RbAgUSe3 (Cmcm): theory against experiment

Volume. Measurements give 28.27 Å³/atom (153 K, diffraction). Calculations give 28.42 Å³/atom with r²SCAN+rVV10 and 29.86 Å³/atom with PBE.